Simulation summary

We ran HSE06 on an arsenic substitutional on phosphorus in O8 P2 Sn1 Sr1 (C2/m, no. 12) (1 in 6) and found that its theoretical widest band gap in the vicinity of the Fermi level is 5.555 eV and its theoretical highest occupied to lowest unoccupied eigenvalue gap is 5.555 eV. As measured, undoped O8 P2 Sn1 Sr1 (phase not stated) has an optical gap of 3.76 eV (UV absorption edge, UV-Vis absorption).

We ran DD-PBE0 on Al1 Ga3 N4 (R3m, no. 160) and found that its theoretical widest band gap in the vicinity of the Fermi level is 3.725 eV and its theoretical highest occupied to lowest unoccupied eigenvalue gap is 3.725 eV. In the lab, Al1 Ga3 N4 (alloy, P63mc) shows a band gap of 3.95 eV (film, 106 nm, 300 K, spectroscopic ellipsometry).

We ran HSE06+D3(BJ) on a neutral sulfur vacancy (site 1 of 5) in Mo2 S5 Se5 W3 (Cm, no. 8) (30-atom cell) and found that its theoretical widest band gap in the vicinity of the Fermi level is 1.113 eV and its theoretical highest occupied to lowest unoccupied eigenvalue gap is 1.113 eV.

We ran HSE06 on Cu2CdSnSSe3 (Cm) (remark: doubtful) and found that its theoretical widest band gap in the vicinity of the Fermi level is 0.819 eV.

When a selenium substitutional on sulfur in Ba1 Pd1 S2 (Cmcm, no. 63) (1 in 16) is calculated with TASK, the theoretical widest band gap in the vicinity of the Fermi level is 0.502 eV and the theoretical highest occupied to lowest unoccupied eigenvalue gap is 0.502 eV.

We ran RS-DDH on a neutral arsenic vacancy in Ag1 As1 Ge1 O5 (C2/c, no. 15) (32-atom cell) (remark: doubtful) and found that its theoretical widest band gap in the vicinity of the Fermi level is 1.961 eV.

We ran HSE06+D3(BJ) on I substituting for Te in InGa3TeSe3 (P3m1) (1 in 4) and found that its theoretical widest band gap in the vicinity of the Fermi level is 1.120 eV and its theoretical highest occupied to lowest unoccupied eigenvalue gap is 0.000 eV.

We ran LDA on a phosphorus substitutional on oxygen (site 2 of 2) in F1 Na1 O4 S1 Zn1 (C2/c, no. 15) (1 in 16) (remark: doubtful) and found that its theoretical widest band gap in the vicinity of the Fermi level is 1.736 eV.

When Al3 As3 Ga1 Sb1 (P3m1, no. 156) is calculated with HSE06, the theoretical widest band gap in the vicinity of the Fermi level is 0.930 eV and the theoretical highest occupied to lowest unoccupied eigenvalue gap is 0.930 eV.

When cinnabar (HgS) (P3221) is calculated with HSE06, the theoretical widest band gap in the vicinity of the Fermi level is 2.213 eV and the theoretical highest occupied to lowest unoccupied eigenvalue gap is 2.213 eV. In experiments on HgS (P3221), the band gap is 2.0 eV.

When Bi1 Mg2 Na3 O6 (C2/m, no. 12) is calculated with DSH+SOC (remark: doubtful), the theoretical widest band gap in the vicinity of the Fermi level is 5.173 eV.

We ran LDA on a ruthenium substitutional on iron (site 1 of 2) in iron disilicide (FeSi2) (Cmce, no. 64) (1 in 8) and found that its theoretical widest band gap in the vicinity of the Fermi level is 0.686 eV and its theoretical highest occupied to lowest unoccupied eigenvalue gap is 0.686 eV. Experiment gives undoped FeSi2 (orthorhombic β, Cmce) a band gap of 0.85 eV (298 K, direct).

When a neutral O vacancy (site 4 of 5) in V2O5 (Cc) (28-atom cell) is calculated with HSE06, the theoretical widest band gap in the vicinity of the Fermi level is 1.572 eV, the theoretical highest occupied to lowest unoccupied eigenvalue gap is 0.981 eV, the total spin moment m_s of the cell is 2 Bohr magnetons and the highest spin moment of any atom is 0.944 Bohr magnetons. As measured, undoped V2O5 (orthorhombic alpha-V2O5, Pmmn) has an optical gap of 2.47 eV (powder, UV-Vis absorption).

When a silver substitutional on mercury in Hg1 Se4 Zn3 (P3m1, no. 156) (1 in 4) is calculated with PBEsol+D3 (remark: doubtful: the moment doesn't fit the electron count, so bands are partly filled on this k-mesh), the theoretical widest band gap in the vicinity of the Fermi level is 0.201 eV and the theoretical highest occupied to lowest unoccupied eigenvalue gap is 0.000 eV.

We ran HSE06 on a neutral yttrium vacancy in a sheet of Br2 F1 Y1 (36-atom cell) and found that its theoretical widest band gap in the vicinity of the Fermi level is 2.047 eV, its theoretical highest occupied to lowest unoccupied eigenvalue gap is 0.371 eV, its total spin moment m_s of the cell is 1 Bohr magnetons and its highest spin moment of any atom is 0.192 Bohr magnetons.

When a neutral I vacancy in EuBrI (Pnma) (24-atom cell) is calculated with HSE06, the theoretical widest band gap in the vicinity of the Fermi level is 1.938 eV, the theoretical highest occupied to lowest unoccupied eigenvalue gap is 0.519 eV, the total spin moment m_s of the cell is 57 Bohr magnetons and the highest spin moment of any atom is 6.765 Bohr magnetons.

We ran PBEsol on a bismuth substitutional on tellurium in Ba1 F4 H2 O2 Te1 (Pmn21, no. 31) (1 in 4) and found that its theoretical widest band gap in the vicinity of the Fermi level is 4.029 eV and its theoretical highest occupied to lowest unoccupied eigenvalue gap is 0.376 eV. As measured, undoped Ba1 F4 H2 O2 Te1 (Pmn21) has an optical gap of 5.9 eV.

We ran HSE06 on an aluminum substitutional on tin in Ge1 O4 Sn1 (Cmmm, no. 65) (25% Al) and found that its theoretical widest band gap in the vicinity of the Fermi level is 2.793 eV, its theoretical highest occupied to lowest unoccupied eigenvalue gap is 0.000 eV and its highest spin moment of any atom is 0.245 Bohr magnetons.

When a neutral selenium vacancy in S3 Se1 Sn1 Zr1 (Cm, no. 8) (36-atom cell) is calculated with HSE06+D3(BJ), the theoretical widest band gap in the vicinity of the Fermi level is 0.594 eV and the theoretical highest occupied to lowest unoccupied eigenvalue gap is 0.000 eV.

When Ag substituting for Cu in Be2CuGaSe4 (I-42m) (1 in 4) is calculated with DD-r2SCANH, the theoretical widest band gap in the vicinity of the Fermi level is 2.848 eV and the theoretical highest occupied to lowest unoccupied eigenvalue gap is 2.848 eV.

When an aluminum substitutional on copper (4-fold site) in mcbirneyite (copper(II) orthovanadate) (1 in 6) is calculated with r2SCAN, the theoretical widest band gap in the vicinity of the Fermi level is 0.621 eV and the theoretical highest occupied to lowest unoccupied eigenvalue gap is 0.000 eV. Measurements on undoped Cu3V2O8 (P-1) find a band gap of 2.18 eV (powder, diffuse reflectance).

We ran LDA on Tl2HgSiTe4 (I-42m) and found that its theoretical widest band gap in the vicinity of the Fermi level is 0.527 eV and its theoretical highest occupied to lowest unoccupied eigenvalue gap is 0.527 eV.

When a sulfur substitutional on oxygen in double perovskite strontium aluminum tantalate (1 in 24) is calculated with HSE06, the theoretical widest band gap in the vicinity of the Fermi level is 4.604 eV and the theoretical highest occupied to lowest unoccupied eigenvalue gap is 4.604 eV.

We ran TM on H2 I1 Li1 Se1 (Pmma, no. 51) and found that its theoretical widest band gap in the vicinity of the Fermi level is 3.579 eV and its theoretical highest occupied to lowest unoccupied eigenvalue gap is 3.579 eV.

When O substituting for N (site 1 of 3) in NaC4N3 (P-1) (1 in 18) is calculated with r2SCAN, the theoretical widest band gap in the vicinity of the Fermi level is 2.359 eV and the theoretical highest occupied to lowest unoccupied eigenvalue gap is 2.359 eV.

When a tin substitutional on indium (site 2 of 3) in Al3 As8 Ga2 In3 (P222, no. 16) (1 in 6) is calculated with r2SCAN+D3(BJ), the theoretical widest band gap in the vicinity of the Fermi level is 0.912 eV and the theoretical highest occupied to lowest unoccupied eigenvalue gap is 0.000 eV.

We ran HSE06 on a scandium substitutional on niobium in cubic double perovskite strontium aluminum niobate (1 in 4) and found that its theoretical widest band gap in the vicinity of the Fermi level is 4.084 eV and its theoretical highest occupied to lowest unoccupied eigenvalue gap is 0.000 eV.

We ran HSE06 on neutral arsenic on the antimony site (next to 4 In) in Al2 As1 In2 Sb3 (P-4m2, no. 115) (32-atom cell) and found that its theoretical widest band gap in the vicinity of the Fermi level is 0.708 eV and its theoretical highest occupied to lowest unoccupied eigenvalue gap is 0.708 eV.

We ran DD-r2SCANH on an arsenic substitutional on sulfur in Cl3 Mo1 S1 (P-1, no. 2) (1 in 8) (remark: doubtful) and found that its theoretical widest band gap in the vicinity of the Fermi level is 2.035 eV.

When a tellurium substitutional on iodine in I1 N3 Rb2 (P4/mbm, no. 127) (1 in 8) is calculated with LDA, the theoretical widest band gap in the vicinity of the Fermi level is 2.872 eV and the theoretical highest occupied to lowest unoccupied eigenvalue gap is 0.070 eV.

When a silver substitutional on zinc in Cd1 Hg1 S4 Zn2 (P-42m, no. 111) (1 in 8) is calculated with PBEsol, the theoretical widest band gap in the vicinity of the Fermi level is 0.779 eV and the theoretical highest occupied to lowest unoccupied eigenvalue gap is 0.000 eV.

We ran HSE06 on neutral cesium on the gold site in Au1 Cs2 Cu1 Se2 (C2/m, no. 12) (36-atom cell) and found that its theoretical widest band gap in the vicinity of the Fermi level is 2.562 eV and its theoretical highest occupied to lowest unoccupied eigenvalue gap is 2.562 eV.